According to PBE, Na4AsF in R-3m has an average volume per atom of 21 A^3/atom.

According to PBE, ZrHf2Y in Pmm2, orthorhombic (+2.4% uniaxial strain along [001]) has an average volume per atom of 25 A^3/atom.

Experiment gives Sb (Pm-3m) at ambient pressure a volume of 31.55 Å³/atom (diffraction). At the LDA+SOC level, simple cubic Sb (at 1 GPa) shows an average volume per atom of 28 A^3/atom.

According to PBEsol, Ti3TaSi4 in Pmmm has an average volume per atom of 14 A^3/atom.

Measurements on Hg2TeO3 (Pma2) at ambient pressure find a volume of 19.69 Å³/atom (diffraction). At the MACE-MPA-0+D3(BJ) (machine-learned potential) level, Hg2TeO3 in Pma2 (at 0.5 GPa) (remark: doubtful: it relaxed to a cell whose proportions differ from the given one's by over 8%) shows an average volume per atom of 18 A^3/atom.

According to rigid-ion Morse (force field), GeSi2O6 in C2, monoclinic has an average volume per atom of 14 A^3/atom.

At the Tersoff (force field) level, Ge7Si5 in P3m1, trigonal (+1.5% biaxial strain in the (10-10) plane) shows an average volume per atom of 22 A^3/atom.

According to PBE, Pb3Hg3Sb2WO14 in P321, trigonal has an average volume per atom of 19 A^3/atom.

According to PET-OMAD-S (machine-learned potential), MoTa in Cmmm, orthorhombic has an average volume per atom of 16 A^3/atom.

According to GFN1-xTB (tight binding), HfTi3O8 in C2/m (+2.4% biaxial strain in the (001) plane) has an average volume per atom of 10 A^3/atom.

According to PBE+U, CoAgMgF6 in P-31c, trigonal has an average volume per atom of 13 A^3/atom.

In experiments on Ga2CdSe4 (I-4), the volume is 25.28 Å³/atom (diffraction). According to r2SCAN, defect chalcopyrite Ga2CdSe4 has an average volume per atom of 26 A^3/atom.

According to SevenNet-0 (machine-learned potential), HfTaGe2Si2 in C2 has an average volume per atom of 16 A^3/atom.

In experiments on Co (P63/mmc), the volume is 11.08 Å³/atom (diffraction). According to CHGNet 0.3.0 (machine-learned potential), alpha-Co in P63/mmc, hexagonal has an average volume per atom of 11 A^3/atom.

Experiment gives unstrained CdNi4Ce (F-43m) a volume of 14.72 Å³/atom (diffraction). At the PET-OMat-S (machine-learned potential) level, CdNi4Ce in F-43m, cubic (+0.75% uniaxial strain along [001]) shows an average volume per atom of 15 A^3/atom.

At the PET-OMat-S (machine-learned potential) level, Ag3Ta in Pm-3m, cubic (-1.5% uniaxial strain along [111]) shows an average volume per atom of 18 A^3/atom.

At the PBE level, Ga2Sc5N7 in R-3m, rhombohedral (+1.5% biaxial strain in the (0001) plane) shows an average volume per atom of 11 A^3/atom.

At the PBE+D3(BJ) level, ordered In0.5Al0.5N in P3m1, trigonal (+1% biaxial strain in the (0001) plane) shows an average volume per atom of 13 A^3/atom.

Experiment gives BaYMn2O5 (P4/nmm) a volume of 13.08 Å³/atom (diffraction). At the PET-OMat-S (machine-learned potential) level, BaYMn2O5 in P4/mmm (remark: not the ground state) shows an average volume per atom of 14 A^3/atom.

According to PET-OMat-S+D3(BJ) (machine-learned potential), VNb2TaO10 in P-4, tetragonal has an average volume per atom of 14 A^3/atom.

Experiment gives Ba3In2O5Cl2 (I4/mmm) a volume of 18.64 Å³/atom (diffraction). According to PBE, Ba3In2O5Cl2 in I4/mmm has an average volume per atom of 20 A^3/atom.

At the PBEsol level, InPt2Sb in Pmn21, orthorhombic shows an average volume per atom of 19 A^3/atom.

Experimentally, unstrained CdS (F-43m) has a volume of 24.81 Å³/atom (diffraction). At the Stillinger-Weber (force field) level, zinc-blende CdS in F-43m (-0.75% biaxial strain in the (110) plane) shows an average volume per atom of 25 A^3/atom.

Measurements on PbBaO3 (Imma) find a volume of 15.44 Å³/atom (diffraction). According to vdW-DF2, PbBaO3 in Imma, orthorhombic has an average volume per atom of 18 A^3/atom.

According to Stillinger-Weber (force field), ordered CdS0.125Se0.5Te0.375 in P3m1, trigonal (+1% biaxial strain in the (0001) plane) has an average volume per atom of 30 A^3/atom.

At the PBEsol level, GaYN2 in P4/mmm, tetragonal shows an average volume per atom of 13 A^3/atom.

According to PET-OMat-S (machine-learned potential), NbLuO4 in P-4m2, tetragonal has an average volume per atom of 11 A^3/atom.

At the PBEsol level, PbGe2Se3 in P-3m1, trigonal (-0.8% biaxial strain in the (0001) plane) shows an average volume per atom of 23 A^3/atom.

Experimentally, LiNbO2 (P63/mmc) has a volume of 9.66 Å³/atom (diffraction). At the PBEsol level, LiNbO2 in P63/mmc shows an average volume per atom of 9 A^3/atom.

According to SevenNet-l3i5 (machine-learned potential), Lu3GaO6 in R3, rhombohedral has an average volume per atom of 13 A^3/atom.

In the lab, NiTi (P21/m) at ambient pressure shows a volume of 13.68 Å³/atom (diffraction). At the r2SCAN level, B2 NiTi (at 9 GPa) shows an average volume per atom of 13 A^3/atom.

According to MACE-MPA-0 (machine-learned potential), MoNb3 in Fm-3m, cubic has an average volume per atom of 18 A^3/atom.